ordered Hg0.25Zn0.75Se (P3m1) by DFT (r2SCAN) -> lattice constant a 4.075 Å, lattice constant c 13.53 Å
ordered Cd0.25Hg0.375Zn0.375Te (P-4), Sb substitutional on Zn (site 2 of 2), 1 in every 6 substituted by DFT (r2SCAN) -> lattice constant a 6.528 Å, lattice constant c 12.70 Å, mean distance from the doped site to its 4 nearest neighbours 2.991 Å, change in volume per atom 3.466 %
InN (F-43m), F substituting for N, 1 in 16 by DFT (r2SCAN) -> lattice constant a 5.034 Å, mean distance from the doped site to its 4 nearest neighbours 2.361 Å, change in volume per atom 2.089 %
Ca2Al2O5 (Ima2), Rh substituting for Ca, 1 in 8 by DFT-PBEsol -> lattice constant a 14.13 Å, lattice constant b 5.404 Å, lattice constant c 5.258 Å, mean distance from the doped site to its 7 nearest neighbours 2.335 Å, change in volume per atom -0.719 %
ScInF4 (C2/c) by DFT (r2SCAN) -> lattice constant a 13.43 Å, lattice constant b 5.235 Å, lattice constant c 5.735 Å
Sc4PtAu2Zn (R-3m), Ni substituting for Pt, 1 in 4 by DFT (r2SCAN) -> lattice constant a 4.724 Å, lattice constant c 23.17 Å, mean distance from the doped site to its 8 nearest neighbours 2.825 Å, change in volume per atom -0.689 %
RbLiCl2 (Cmcm) by hybrid DFT (HSE06) -> lattice constant a 4.148 Å, lattice constant b 14.50 Å, lattice constant c 7.262 Å
Mn4Ir7Ge6 (Im-3m) by DFT (r2SCAN) (remark: not the ground state) -> lattice constant a 8.037 Å
LiNbO3-type lithium tantalate, Ge substitutional on O, 1 in every 24 substituted by hybrid DFT (HSE06) -> lattice constant a 5.233 Å, lattice constant c 13.91 Å, change in volume per atom 4.805 %
A15 trichromium silicide, Ag substitutional on Si, 1 in every 8 substituted by DFT (r2SCAN) -> lattice constant a 4.504 Å, mean distance from the doped site to its 12 nearest neighbours 2.585 Å, change in volume per atom 1.628 %
ZrNi2Si2 (I4/mmm), Ga substitutional on Ni, 1 in every 10 substituted by DFT (r2SCAN) -> lattice constant a 3.744 Å, lattice constant c 9.804 Å, mean distance from the doped site to its 4 nearest neighbours 2.407 Å, change in volume per atom 1.335 %
La2S2Po (P-3m1) by DFT (r2SCAN) -> lattice constant a 4.760 Å, lattice constant c 7.979 Å
Ba2BiNbO6 (I4/m) by DFT (r2SCAN) -> lattice constant a 6.028 Å, lattice constant c 8.673 Å
B2 TiRu (Pm-3m), As substitutional on Ru, 1 in every 16 substituted by DFT (r2SCAN) -> lattice constant a 3.071 Å, mean distance from the doped site to its 8 nearest neighbours 2.699 Å, change in volume per atom 0.403 %
Ni (R-3m) by DFT (r2SCAN) -> lattice constant a 2.456 Å, lattice constant c 18.18 Å
Al2SiO5 (Pnnm), Ga substitutional on Si, 1 in every 4 substituted by hybrid DFT (HSE06) -> lattice constant a 7.778 Å, lattice constant b 8.048 Å, lattice constant c 5.612 Å, mean distance from the doped site to its 4 nearest neighbours 1.815 Å, change in volume per atom 2.768 %
In3Ga3P2As4 (P3m1), Si substitutional on In (next to 4 P), 1 in every 9 substituted by DFT (r2SCAN) -> lattice constant a 4.092 Å, lattice constant c 20.15 Å, mean distance from the doped site to its 4 nearest neighbours 2.283 Å, change in volume per atom -1.413 %
ordered Mg0.5Zn0.5O (C222) by hybrid DFT (HSE06) -> lattice constant a 4.539 Å, lattice constant b 13.76 Å, lattice constant c 4.563 Å
Ti2Si (I4/mcm) by DFT (r2SCAN) -> lattice constant a 6.138 Å, lattice constant c 4.920 Å, density 4.436 g/cm³, mean distance to the nearest neighbour 2.574 Å, mean distance from Ti to its 15 nearest neighbours 2.980 Å
AgCu3 (P4/mmm) by DFT (r2SCAN) -> lattice constant a 2.694 Å, lattice constant c 7.138 Å, density 9.567 g/cm³, mean distance to the nearest neighbour 2.542 Å, shortest distance between two atoms 2.492 Å
Sr3TiCr2O9 (P3m1) by DFT-PBEsol -> lattice constant a 5.394 Å, lattice constant c 6.610 Å
Ga2S2Te (I41md) by DFT (r2SCAN) -> lattice constant a 7.140 Å, lattice constant c 10.23 Å
Ba6IrPt2 (R-3) by DFT (r2SCAN) -> lattice constant a 7.861 Å, lattice constant c 22.42 Å
HfNb3WC5 (R3m), vanadium substitutional on Hf, 1 in every 4 substituted by DFT (r2SCAN) -> lattice constant a 3.160 Å, lattice constant c 38.68 Å, mean distance from the doped site to its 6 nearest neighbours 2.216 Å, change in volume per atom -1.197 %
CsK2Cu3Sb2 (R-3m) by DFT (r2SCAN) -> lattice constant a 6.130 Å, lattice constant c 22.12 Å
RhCo4 (P-6m2), Ru substitutional on Rh, 16.7% Ru substitution by DFT (r2SCAN) -> lattice constant a 2.556 Å, lattice constant c 20.32 Å, mean distance from the doped site to its 12 nearest neighbours 2.577 Å, change in volume per atom -0.068 %
IrIn3 (P42/mnm), Hg substitutional on In (2-fold site), 1 in every 24 substituted by DFT (r2SCAN) -> lattice constant a 7.061 Å, lattice constant c 7.217 Å, mean distance from the doped site to its 2 nearest neighbours 2.725 Å, change in volume per atom 0.089 %
ordered Cd0.5Zn0.5S0.625Te0.375 (P3m1) by DFT (r2SCAN) -> lattice constant a 4.168 Å, lattice constant c 27.41 Å
NaLuO2 (R-3m) by DFT (r2SCAN) -> lattice constant a 3.317 Å, lattice constant c 16.44 Å, density 7.313 g/cm³, mean distance to the nearest neighbour 2.299 Å, shortest distance between two atoms 2.238 Å [experiment: a = 3.352, c = 16.53 Å]
Nb2W4C3N3 (P3m1), Ta substitutional on Nb (next to 6 C), 16.7% Ta substitution by DFT (r2SCAN) -> lattice constant a 2.929 Å, lattice constant c 17.18 Å, mean distance from the doped site to its 6 nearest neighbours 2.287 Å, change in volume per atom -0.040 %
V7Pd (Im-3m) by DFT (r2SCAN) -> lattice constant a 5.976 Å, density 7.205 g/cm³, mean distance to the nearest neighbour 2.588 Å, mean distance from Pd to its 8 nearest neighbours 2.588 Å
Pb4SnS3Se2 (Imm2) by hybrid DFT (HSE06) -> lattice constant a 4.251 Å, lattice constant b 6.035 Å, lattice constant c 21.30 Å, density 7.301 g/cm³, mean distance to the nearest neighbour 2.969 Å, shortest distance between two atoms 2.890 Å